Calculated properties

monoclinic CoFeIr2Zr2 (C2/m, no. 12)
functional: MACE-MPA-0 (machine-learned potential)
V/N: 15.7 A^3/atom

tetragonal Mo4Nb5(110) slab (I4/mmm, no. 139), 6.8 Å thick film
functional: DFT-r2SCAN
mean nearest-neighbor separation: 2.729 Å
z_max − z_min of the slab's atomic positions: 4.448 Å
minimum distance between any two atoms: 2.712 Å

KHCl2 (C2/m)
functional: AFQMC
atomization energy per atom: 2.853 eV/atom

monoclinic GaNi2S3 (Cc, no. 9)
functional: DFT-HSE06
average DOS within approximately ±0.4 eV of the Fermi level: 0.516 states/eV per atom

Fe5Sn (P-3m1), neutral Sn-on-Fe antisite (next to 12 Fe and 2 Sn), 36-atom cell, Sn-rich
functional: MACE-MPA-0 (machine-learned potential)
E_form: 1.15 eV

tetragonal Co2PdIrSi2 (P4mm, no. 99)
functional: SevenNet-l3i5 (machine-learned potential)
Voigt–Reuss–Hill shear modulus: 60.16 GPa
E_Hill: 166.3 GPa
stiffness matrix element C11: 277.6 GPa
stiffness matrix element C12: 212.0 GPa
stiffness matrix element C13: 205.5 GPa
stiffness matrix element C33: 332.5 GPa

Co2SnGe (P21/c), (001) surface, 13.4 Å film
functional: DFT-PBEsol
theoretical band-gap energy: 0.00 eV

scandium aluminate perovskite
functional: DFT-HSE06
unit cell dimension a: 5.212 Å
b-axis lattice constant: 7.209 Å
c: 4.923 Å
ρ_calc: 4.306 g/cc
mean nearest-neighbor separation: 1.923 Å
minimum distance between any two atoms: 1.880 Å
observed: a = 5.231, b = 7.2, c = 4.936 Å (293 K, diffraction, on the paper's own axes), density = 4.28 g/cm³ (perovskite)

In4Ga2AsSb5 (P3m1), Sn substituting for In (site 2 of 4), 1 in 12
functional: DFT (LDA)
theoretical E_LUMO − E_HOMO: 0.000 eV

orthorhombic AgInTe2 (silver indium telluride) (Pmn2_1, no. 31)
functional: DFT-PBEsol
average DOS within approximately ±0.4 eV of the Fermi level: 0.119 states/eV per atom

triclinic Ga2RaSiSe6 (P1, no. 1), neutral Se vacancy defect (site 5 of 6), supercell of 30 atoms
functional: DFT-HSE06
theoretical widest DOS gap near the Fermi level E_F: 2.904 eV
theoretical E_LUMO − E_HOMO: 2.904 eV

orthorhombic RhIrLa2Mg4(010) slab (Amm2, no. 38), 10.4 Å thick film
functional: r²SCAN+SOC
average DOS within approximately ±0.2 eV of the Fermi level: 0.597 states/eV per atom

FeCo2Ni2 (I4mm), (110) surface, 5.2 Å film
functional: DFT-r2SCAN
average DOS within approximately ±0.2 eV of the Fermi level: 0.890 states/eV per atom
spin polarization near E_F: -66.55 %
largest local magnetic moment (spin contribution): 3.216 μB

rhombohedral PbInRh3S2 (R-3m, no. 166), neutral Pb vacancy defect, supercell of 28 atoms
functional: DFT-r2SCAN
average DOS within approximately ±0.4 eV of the Fermi level: 0.437 states/eV per atom

rhombohedral Al4Ga2InN7 (R3m, no. 160), neutral Al vacancy defect (site 4 of 4), supercell of 42 atoms
functional: DFT-HSE06
theoretical widest DOS gap near the Fermi level E_F: 0.603 eV
theoretical E_LUMO − E_HOMO: 0.125 eV
total magnetization of the cell: 3 μB
largest local magnetic moment (spin contribution): 0.589 μB

Ba2AuCu (Amm2), (110) surface, 9.7 Å film
functional: r²SCAN+D3(BJ)-ATM
workfunction: 2.36 eV